First-principles data

- Janus SnSSe (P3m1), nanosheet, 3-layer-thick film: rev-vdW-DF2 computed minimum direct band gap 0.938 eV
- rock salt TaC (Fm-3m), V(C)[0] defect, in the tantalum-rich limit, using a cell of 32 atoms: DFT (PBEsol) (remark: doubtful) ΔEf -0.8 eV
- monoclinic Hg2P3Cl(001) surface (C2/c), 15.0-Å-thick slab: DFT (PBE) (remark: doubtful: a missing or small moment may come from starting with too little spin, or none) WF 5.1 eV
- orthorhombic ZnGaAlO4 (Imma), V(Al)[0] defect, 28-site supercell: r2SCAN meta-GGA total spin moment ms of the cell 3 μ_B, maximum atom-resolved spin moment 0.412 μ_B
- monoclinic VSn2S3Se3 (Cm), nanosheet, 1-layer: r2SCAN+rVV10 (remark: doubtful) CBM depth below vacuum 5.8 eV
- AgAl, (11-20) thin film, thickness ≈ 9 Å: PBE+D3(BJ) WF 4.1 eV
- alpha-cristobalite-like CO2 (P41212), (100) surface, 6.1 Å film: DFT-LDA (remark: doubtful: it includes the strain energy of another functional's geometry) surface energy 0.1 J m⁻²
- orthorhombic TiTaSi4(010) surface (Amm2), 3.5-Å-thick slab: BLYP WF 4.1 eV
- Cs4Pb4BrCl11 (Pm): DFT-LDA enthalpy of formation -1.7 eV/atom
- SiGe (Pmma), neutral Si-on-Ge antisite, 32-atom cell, Si-rich: PW91 (remark: doubtful: it includes the strain energy of another functional's geometry) ΔEf 0.0 eV
- orthorhombic PdSn(010) surface, 8.0-Å-thick slab: DFT (PBE) surface energy 1.0 J m⁻²
- tetragonal HfWO4 (P4/mmm): DFT-LDA mean density of states in a window of roughly ±0.4 eV centred on EF 0.644 states/eV per atom
- rhombohedral InGaS3 (R32), Zn(Ga) defect, 1-in-6 replacement: DFT (PBE) lattice parameter a 6.438 Å, c-axis length 17.40 Å, mean distance between the dopant and its 6 nearest neighbours 2.573 Å, per-atom volume change ΔV/V0 0.219 %
- CoCu2, (0001) thin film, ~13 Å thick ({111} of the parent cubic lattice), outermost Cu replaced by Mg: DFT-LDA WF 4.4 eV
- YN (F-43m), neutral Y vacancy, 32-atom cell, Y-rich: SevenNet-0 (machine-learned potential) ΔEf 7.8 eV
- CdNiTi2O6 (R3), Ag substituting for Cd, 1 in 4: DFT (PBE) lattice parameter a 5.194 Å, c-axis length 14.31 Å, mean distance between the dopant and its 6 nearest neighbours 2.337 Å, per-atom volume change ΔV/V0 -0.277 %
- wurtzite GaSb(11-20) surface (P6_3mc), 10.8-Å-thick slab: DFT (PBEsol) surface energy 0.5 J m⁻²
- cubic IrTe2(001) surface (Pa-3), 9.8-Å-thick slab: vdW-DF-cx computed band-gap energy 0.0 eV; vs experiment: bulk IrTe2 (C2/m): band gap = 0 eV (a metal, no gap)
- hexagonal CsCdBr3(10-10) surface (P6_3/mmc), 6.6-Å-thick slab: DFT (PBEsol) CBM depth below vacuum 2.5 eV
- CdGeN2, (11-20) thin film, roughly 8 angstroms thick, using the ordered phase's crystallographic axes, outermost cadmium atoms replaced by mercury: HSEsol CBM depth below vacuum 5.1 eV
- alpha-Sn (Fd-3m): PET-OMAD-S (machine-learned potential) mean atomic volume 35 Å³ per atom; vs experiment: volume = 34.19 Å³/atom (diffraction)
- rhombohedral ordered Mg0.5Zn0.5O(11-20) surface (R3m), 8.1-Å-thick slab: HSE03 CBM depth below vacuum 3.2 eV
- Al2CS (R3m), (11-20) surface, 6.8 Å film: DFT (PBE) CBM depth below vacuum 3.9 eV
- monoclinic HfSnO4(010) surface (P2_1/m), 6.9-Å-thick slab: DFT (PBEsol) VBM depth below vacuum 7.0 eV
- monoclinic AlIn2Ga3As6 (Cm): DFT (PBEsol) (remark: doubtful: the gap is so narrow that the bands may be crossed or inverted) computed band-gap energy 0.0 eV
- tetragonal In6AlP7 (I-4m2): DFT-LDA lattice parameter a 4.087 Å, c-axis length 40.36 Å
- orthorhombic SrCu2O3(100) surface (Pmmn), 6.0-Å-thick slab: DFT (PBE) mean density of states in a window of roughly ±0.2 eV centred on EF 0.642 states/eV per atom
- delafossite PdCoO2(11-20) surface, 7.2-Å-thick slab: DFT (PBE) WF 4.7 eV; vs experiment: PdCoO2 (R-3m): work function = 7.8 eV (single crystal, (0001) face, scanning tunnelling microscopy)
- trigonal ordered ZrS0.5Se0.75Te0.75 (P3m1): PBE0 computed largest eigenvalue gap in the neighborhood of the Fermi level 1.040 eV, computed E_LUMO − E_HOMO 1.040 eV
- HfZrO4 (Pc), (010) surface, 15.7 Å film: revTPSS VBM depth below vacuum 7.2 eV
- TaNb (Cmmm), (010) surface, 13.9 Å film: DFT (PBE) (remark: doubtful: it includes the strain energy of another functional's geometry) surface energy 2.2 J m⁻²
- YB2, (11-20) thin film, approx. thickness 12 Å, Lu instead of the outermost Y: DFT (PBEsol) average distance from each atom to its closest neighbor 2.060 Å, thickness excluding van der Waals radii 9.908 Å, dNN between a substituted site and the rest of the film 2.689 Å